Q: What does PBEsol give for tetragonal Pt2MgGa [P4/mmm] (on the lattice of Pt2AgGa)?
A: The resistivity from phonons at 300 K (in the basal plane) is 5.617 μΩ cm, the resistivity from phonons at 300 K (along c) is 5.055 μΩ cm, the electron-phonon coupling constant λ is 0.227 and the electrons' mean free path at 300 K is 29.56 nm.

Task: estimate the PBEsol result for orthorhombic Al3P2As [Imm2].
Answer: longitudinal speed of sound in a polycrystal 7.026 km/s, transverse speed of sound in a polycrystal 3.926 km/s and elastic Debye temperature 470.1 K

Task: estimate the PET-OMat-S (machine-learned potential) result for ZrCoNiZn [F-43m] (-0.5% uniaxial strain along [111]) (remark: without LO-TO splitting).
Answer: highest zone-center phonon frequency 224 cm⁻¹

Q: What does r2SCAN give for 3R beta-CuCNS [R3m] (+2% uniaxial strain along [11-20], other dimensions held) (remark: without LO-TO splitting)?
A: The highest zone-center phonon frequency is 2196 cm⁻¹.
When unstrained CuCNS (3-layer polytype, R3m) is measured, the highest zone-centre phonon is 2173 cm⁻¹ (powder, Raman).

Task: estimate the r2SCAN result for Cu4TiTe4 [I-42m].
Answer: mean electron effective mass 0.81 electron masses

Q: What does HSE06 give for cubic cuprous selenide (Cu2Se) [Pn-3m]?
A: The density is 4.745 g/cm³, the mean distance to the nearest neighbour is 2.271 Å, the lattice constant a is 5.244 Å and the mean distance from the Se site to its 4 nearest neighbours is 2.271 Å.
Experimentally, Cu2Se (cubic C1, Fm-3m) has a density of 6.84 g/cm³.

Q: What does PBEsol give for monoclinic YScGe2O7 [C2]?
A: The theoretical smallest direct gap is 4.048 eV.

Task: estimate the vdW-DF-cx result for tetragonal Cd4Zn2Al [I4/mmm] (remark: doubtful: it relaxed to a cell whose proportions differ from the given one's by over 8%).
Answer: theoretical band gap 0.0 eV

Task: estimate the HSE06 result for rhombohedral La2PTe [R-3m].
Answer: formation energy -1.9 eV per atom

Q: What does PBEsol give for tetragonal CaSc2Se4 [I422] (remark: doubtful)?
A: The mean electronic relative permittivity is 7.860 and the long-wavelength refractive index (mean over directions) is 2.804.

Task: estimate the PBEsol result for monoclinic Cs2OsO2F4 [C2/m].
Answer: bulk modulus 22 GPa

Q: What does PET-MAD-S 1.6 (machine-learned potential) give for triclinic Sn3GeS8 [P1]?
A: The formation energy is -0.4 eV per atom.

Task: estimate the PBEsol result for kesterite BeCu2SnSe4.
Answer: formation energy -0.4 eV per atom

Task: estimate the WC result for trigonal Rb2AlF6 [P-3m1].
Answer: formation energy -3.1 eV per atom

Q: What does SevenNet-0 (machine-learned potential) give for trigonal CsLuS2O8 [P-3m1] (remark: without LO-TO splitting)?
A: The highest zone-center phonon frequency is 1205 cm⁻¹.

Task: estimate the MS2 result for scheelite calcium tungsten oxide (at 3 GPa).
Answer: theoretical band gap 4.5 eV

Task: estimate the PET-OMat-S (machine-learned potential) result for tetragonal Sr2CoAuN [P4/mmm].
Answer: volume 21 Å³ per atom

Task: estimate the r2SCAN+D4 result for tetragonal NaCuC2 [P4/mmm] (+2% biaxial strain in the (110) plane) (remark: doubtful).
Answer: mean electronic relative permittivity 4.400 and long-wavelength refractive index (mean over directions) 2.098

Q: What does PBEsol give for tetragonal Cs2AuCdI [P4/nmm] (at 2 GPa)?
A: The lowest optical phonon at the zone centre (negative if imaginary) is 12.03 cm⁻¹.

Q: What does r2SCAN give for tetragonal Pd7Zn [I4/mmm]?
A: The density of states within about 0.2 eV of the Fermi level is 1.211 states/eV per atom.

Q: What does r2SCAN give for tetragonal beryllia (BeO) [P42/mnm] (+1.2% biaxial strain in the (100) plane) (remark: without LO-TO splitting)?
A: The highest zone-center phonon frequency is 972 cm⁻¹.
Experimentally, unstrained BeO (bromellite, P63mc) has a highest zone-centre phonon of 1097 cm⁻¹ (Raman).

Task: estimate the SevenNet-0 (machine-learned potential) result for cubic CsTcF6 [Fm-3m].
Answer: bulk modulus 11 GPa

Task: estimate the PBEsol result for monoclinic Cs2RbTlPd2S4 [Cm] (+1.12% shear strain between [001] and [010]) (remark: doubtful).
Answer: static dielectric constant 15

Task: estimate the mTASK result for monoclinic SrCaO4 [P2/c].
Answer: hole mass (harmonic mean over directions) 1.698 m_e

Q: What does PBEsol give for orthorhombic NbMo2Ru [Ama2]?
A: The bulk modulus is 268 GPa.

Q: What does HSE06 give for tetragonal MgIn2GeN4 [I-42m] (-1.5% biaxial strain in the (100) plane, other dimensions held)?
A: The mean distance to the nearest neighbour is 1.954 Å, the shortest distance from Ge to its first shell of neighbours is 1.860 Å and the longest distance from Ge to its first shell of neighbours is 1.860 Å.

Q: What does PET-MAD-S 1.6 (machine-learned potential) give for WMoGeSi3 [Amm2]?
A: The shear modulus (Hill average) is 162.3 GPa, the Young's modulus (Hill average) is 379.6 GPa, the Poisson's ratio (Hill average) is 0.169, the longitudinal speed of sound in a polycrystal is 6.801 km/s, the transverse speed of sound in a polycrystal is 4.292 km/s and the elastic Debye temperature is 587.4 K.

Task: estimate the LDA result for SrCu2Ga3 [P6/mmm] (on the lattice of SrPd2Ga3).
Answer: theoretical band gap 0.0 eV

Task: estimate the PBEsol result for orthorhombic Co3Al2B2 [Cmmm] (remark: without LO-TO splitting).
Answer: highest zone-center phonon frequency 879 cm⁻¹

Q: What does PBEsol give for orthorhombic Ti4Pt4Ge3Si [Amm2]?
A: The transverse speed of sound in a polycrystal is 2.599 km/s and the elastic Debye temperature is 336.6 K.

Q: What does MACE-MPA-0 (machine-learned potential) give for monoclinic K2H2S [C2/c]?
A: The volume is 24 Å³ per atom.

Task: estimate the PBEsol result for CdZnSi2As4 [I-4].
Answer: mean electron effective mass 0.07 electron masses